Computed values

When the (010) surface of SnGeTe2 (Cm) (4.3 Å film) is calculated with PBEsol, the VBM depth below vacuum is 4.42 eV.
When the (11-20) surface of Al2NP (P3m1) (5.2 Å film) is calculated with r2SCAN, the VBM depth below vacuum is 5.59 eV.
We ran r2SCAN on the (100) facet of CsAlBr₄ (Pnma) (12.6 Å thick film) and found that its VBM depth below vacuum is 7.14 eV.
When the (100) facet of ordered Ge₀.₂₅Si₀.₇₅ (Pmn2₁) (H-terminated 5.9 Å slab) is calculated with HSE06@PBE, the VBM depth below vacuum is 5.53 eV.
When the (010) facet of HfSiO₄ (Cmmm) (16.3 Å thick film) is calculated with PBEsol, the VBM depth below vacuum is 7.07 eV.
When a (110) slab of InAs (with a thickness of about 9 Å) is calculated with HSE06@PBE, the VBM depth below vacuum is 5.24 eV.
We ran PBE+D3(BJ) on a two-dimensional crystal of HfPtS₄ (P2/m) (N = 2 layers) and found that its VBM depth below vacuum is 6.10 eV.
When a neutral W vacancy in a sheet of WSSe (36-atom cell) is calculated with AM05 (remark: doubtful), the VBM depth below vacuum is 5.46 eV.
We ran r2SCAN+rVV10 on a two-dimensional crystal of 4H-CdI₂ (P6₃mc) (N = 3 layers) and found that its VBM depth below vacuum is 6.58 eV.
We ran PBE on the (112̄0) facet of ZnLa₂P₂Te (P6̄m2) (6.9 Å thick film) and found that its VBM depth below vacuum is 4.04 eV.
We ran PBEsol on the (0001) facet of hexagonal diamond Si (H-terminated 9.5 Å slab) and found that its VBM depth below vacuum is 4.61 eV.
We ran PBE on the (001) facet of γ-LiAlO₂ (9.4 Å thick film) and found that its VBM depth below vacuum is 6.28 eV.
We ran PBE on the (100) surface of HfSi4C5 (I-4) (10.6 Å film) and found that its VBM depth below vacuum is 5.09 eV.
We ran PBEsol on the (11-20) surface of Ga2InAsSb2 (P3m1) (8.6 Å film) and found that its VBM depth below vacuum is 4.67 eV.
When a sheet of Sn3GeO4 (I4mm) (1 layer) is calculated with LDA, the VBM depth below vacuum is 5.64 eV.
When the (100) facet of MgSb₂O₆ (P4₂/mnm) (7.1 Å thick film) is calculated with PBE, the VBM depth below vacuum is 8.15 eV.
When a two-dimensional crystal of beta-GaS (N = 2 layers) is calculated with PBE0@PBE, the VBM depth below vacuum is 6.78 eV. In experiments on GaS (P63/mmc), the ionisation energy is 6.5 eV (ultraviolet photoemission in ultrahigh vacuum).
When the (11-20) surface of Cd2SeTe (R3m) (8.9 Å film) is calculated with PBEsol, the VBM depth below vacuum is 5.48 eV.
We ran PBE on the (100) facet of ordered InSe₀.₅S₀.₅ (Pmn2₁) (4.1 Å thick film) and found that its VBM depth below vacuum is 5.60 eV.
We ran r2SCAN on the (010) facet of ZnCd₂Hg₃S₃Te₃ (Cm) (19.5 Å thick film) and found that its VBM depth below vacuum is 5.44 eV.
We ran HSE06@PBE on the (11-20) surface of NaLaOSe (R3m) (12.0 Å film) and found that its VBM depth below vacuum is 4.70 eV.
When a two-dimensional crystal of CrGaS₂Br₂ (Pmm2) (number of layers: 1) is calculated with LDA, the VBM depth below vacuum is 5.96 eV.
When a two-dimensional crystal of WSeTe (P6₃mc) (number of layers: 1) is calculated with PBE (remark: doubtful), the VBM depth below vacuum is 5.27 eV.
We ran HSE06@PBE on a two-dimensional crystal of HfSSe (P3m1) (N = 2 layers) (remark: doubtful) and found that its VBM depth below vacuum is 6.11 eV.